Simulation summary

| Compound | Symmetry | System | Method | Remark | Result | experiment |
|---|---|---|---|---|---|---|
| CsRbHCl | R3m, #160 | (11-20) surface, 4.5 Å slab | DFT (PBEsol) | - | electron affinity 0.75 eV | - |
| zinc cadmium telluride Zn2CdTe3 | Cmc21, #36 | neutral Zn vacancy, 36 atoms per supercell, pure elements as reference | vdW-DF2 | doubtful: it includes the strain energy of another functional's geometry | formation energy 1.52 eV | - |
| Y3AsS2 | Immm, #71 | (100) surface, 3.9 Å slab | HSEsol | - | work function 2.71 eV | - |
| SrWO4 | - | (010) film, about 12 Å thick (on the ordered crystal's own axes) | TASK | - | ionization potential 7.18 eV | - |
| ScZrBi | I4/mmm | Ta substituting for Zr, 1 in 10 | DFT (r2SCAN) | - | density of states within about 0.4 eV of the Fermi level 0.904 states/eV per atom | - |
| calcium palladium nitride Ca4Pd2N | I4/mmm, #139 | (100) surface, 9.3 Å slab | rev-vdW-DF2 | doubtful: the k-mesh, or the interpolation on it, may be too coarse | density of states within about 0.2 eV of the Fermi level 0.364 states/eV per atom | - |
| ordered Sn0.5Ge0.25Si0.25 | P-6m2, #187 | - | hybrid DFT (HSE06) | - | density of states within about 0.4 eV of the Fermi level 0.021 states/eV per atom | - |
| YScAlInN4 | P2/m | neutral Sc vacancy, 32-atom cell | DFT (r2SCAN) | - | mean outward shift of the defect site's first shell of neighbours 0.115 Å; largest shift of a host atom 0.140 Å | - |
| strontium technetium oxide SrTcO3 | Imma, #74 | - | vdW-DF-cx | - | density of states within about 0.4 eV of the Fermi level 0.658 states/eV per atom | - |
| Pt2AgSe4 | I41/amd | N substituting for Se, 1 in 16 | DFT (PBEsol) | - | lattice constant a 7.456 Å; lattice constant c 10.56 Å; mean distance from the doped site to its 4 nearest neighbours 2.158 Å; change in volume per atom -3.756 % | - |
| Si2N2O | Cmc21 | V substituting for Si, 1 in 16 | DFT (PBEsol) | - | substitution energy 2.11 eV | - |
| Fe2CoNi3 | Cmmm | neutral Co-on-Ni antisite (next to 2 Co, 6 Fe and 4 Ni), 36-atom cell | DFT (r2SCAN) | - | density of states within about 0.4 eV of the Fermi level 0.559 states/eV per atom; spin polarisation near the Fermi level -54.12 %; net spin moment of the cell 59.21 μB; largest spin moment on one atom 3.058 μB | - |
| GdVO4 | I41/amd | - | DFT (PBEsol) | - | volume 13.5 Å³ per atom | volume 13.63 Å³/atom (diffraction) |
| SmRh intermetallic | Pm-3m, #221 | (110) surface, 4.8 Å slab | hybrid DFT (HSE06) | - | density of states within about 0.2 eV of the Fermi level 0.733 states/eV per atom; spin polarisation near the Fermi level 27.55 %; largest spin moment on one atom 5.269 μB | - |
| Au3Ag2Sn2 intermetallic | C2/m, #12 | (001) surface, 12.7 Å slab | hybrid DFT (HSE06) | - | work function 4.61 eV | - |
| In2GaPAs2 | Pm | Sn substituting for As (site 4 of 4), 1 in 8 | r²SCAN+rVV10 | doubtful: the moment doesn't fit the electron count, so bands are partly filled on this k-mesh | net spin moment of the cell 0.629 μB; largest spin moment on one atom 0.134 μB | - |
| Ba8Rh3Ag | R-3m | neutral Ag-on-Rh antisite, 24-atom cell, from the pure elements | hybrid DFT (HSE06) | doubtful: it includes the strain energy of another functional's geometry | formation energy 0.33 eV | - |
| Ba2UCuO6 | I4/m | - | hybrid DFT (HSE06) | - | net magnetic moment 0.10 μB per atom | - |
| Ta2CN | P-6m2, #187 | Si-on-C substitution, site fraction 1/8 | DFT (r2SCAN) | - | substitution energy 3.62 eV | - |
| zinc-blende CdS | F-43m | Zr substituting for Cd, 1 in 16 | DFT (r2SCAN) | doubtful: the moment doesn't fit the electron count, so bands are partly filled on this k-mesh | net spin moment of the cell 1.356 μB; largest spin moment on one atom 0.728 μB | - |
| In2TeS4 | I4/m, #87 | - | DFT (r2SCAN) | - | volume 26.7 Å³ per atom | - |
| Au6Cu7 intermetallic | R-3m, #166 | - | DFT (r2SCAN) | - | volume 14.3 Å³ per atom | - |
| yttrium scandium sulfide YSc2S3 | P-3m1, #164 | (11-20) surface, 3.7 Å slab | DFT (LDA) | doubtful: it includes the strain energy of another functional's geometry | surface energy 1.33 J/m² | - |
| Fe2PtNi4 | Cm | (010) surface, 5.1 Å film | DFT (PBEsol) | - | work function 4.64 eV | - |
| magnesium tin selenide Mg3SnSe4 | I-42m, #121 | Pb-on-Sn substitution, site fraction 1/5 | evGW@r²SCAN | - | calculated widest gap near the Fermi level 2.176 eV; calculated gap between filled and empty levels 2.176 eV | - |
| indium tin sulfide In2SnS | I-42d, #122 | - | hybrid DFT (HSE06) | - | calculated gap between filled and empty levels 0.185 eV | - |
| Be2SnGeP4 | I-4, #82 | - | PET-OMAD-S (machine-learned potential) | - | shear modulus (Hill average) 50.00 GPa; Young's modulus (Hill average) 124.0 GPa; elastic constant C11 127.1 GPa; elastic constant C12 55.77 GPa; elastic constant C13 55.65 GPa; elastic constant C33 128.6 GPa | - |
| YSiTe3 | P-31m | - | rVV10 | - | calculated widest gap near the Fermi level 0.680 eV; calculated gap between filled and empty levels 0.680 eV | - |
| Cd4ZnSSe4 | R3m, #160 | (11-20) surface, 6.3 Å slab | HISS | - | ionization potential 6.54 eV | - |
| Li3SbO4 (lithium orthoantimonate) | P2/c, #13 | - | DFT (PBEsol) | - | volume 9.5 Å³ per atom | volume 9.49 Å³/atom (293 K, diffraction) |
| Rh8Al intermetallic | I4/mmm, #139 | (110) surface, 22.7 Å slab | vdW-DF2 | - | work function 5.38 eV | - |
| Nb3MoRu2 intermetallic | P4/mmm, #123 | neutral Nb-on-Ru antisite, cell size N_atoms = 24 | DFT (PBEsol) | - | density of states within about 0.4 eV of the Fermi level 0.661 states/eV per atom | - |